We ran RPBE on Li2GeO3 in Cmc21 and found that its calculated band gap E_g is 3.89 eV. In experiments on it, the optical gap is 6.0 eV. We ran PBEsol on the (001) surface plane of Nb2W5 intermetallic in C2/m, #12 (10.5 Å film) and found that its calculated band gap E_g is 0.00 eV. When In2CTe in R3m, #160 is calculated with HSE06, the calculated band gap E_g is 0.00 eV. When the (001) surface plane of magnesium hafnium oxide (MgHf2O5) in Cmcm, #63 (15.5 Å film) is calculated with rSCAN, the calculated band gap E_g is 4.17 eV. We ran HSE06 on CsGaS2-mC16 and found that its calculated band gap E_g is 4.11 eV. When the (010) surface plane of zirconium titanium nitride (ZrTi2N3) in Immm, #71 (4.4 Å film) is calculated with LDA, the calculated band gap E_g is 0.00 eV. When a (11-20) surface slab of CoAg intermetallic (about 8 Å thick ({110} on the underlying cubic axes), with Pd for the outermost Ag) is calculated with LDA, the calculated band gap E_g is 0.00 eV. When GaAl3PAs3 in Amm2, #38 is calculated with PBE0, the calculated band gap E_g is 2.71 eV. When gallium arsenide (GaAs) is calculated with r2SCAN, the calculated band gap E_g is 0.58 eV. In experiments on it, the band gap is 1.35 eV (direct). We ran PBEsol on a (111) surface slab of ordered Mg0.75Cd0.25 (about 13 Å thick, with Sn for the outermost Cd) and found that its calculated band gap E_g is 0.00 eV. When the (001) surface plane of W2Mo intermetallic in I4/mmm, #139 (9.5 Å film) is calculated with PW91, the calculated band gap E_g is 0.00 eV. We ran PBE on the (10-10) surface plane of aluminum nitride (AlN) (13.6 Å film) and found that its calculated band gap E_g is 2.67 eV. Measurements on bulk AlN (2H, P63mc) find a band gap of 6.2 eV (direct). We ran PBE+D3(BJ) on a nanosheet of ordered MoS1.5Te0.5 in P2_1/m, #11 (2 layers) and found that its calculated band gap E_g is 1.08 eV. We ran r2SCAN+D3(BJ) on ordered Cs0.5K0.5F in P4/mmm, #123 and found that its calculated band gap E_g is 5.72 eV. We ran rVV10 on chalcopyrite CuInSe2(110) (8.2 Å film) and found that its calculated band gap E_g is 0.60 eV. In the lab, bulk CuInSe2 (chalcopyrite, I-42d) shows a band gap of 1.01 eV (quoted experimental gap-composition relation). We ran LDA (VWN) on NaTl-type LiCd and found that its calculated band gap E_g is 0.00 eV.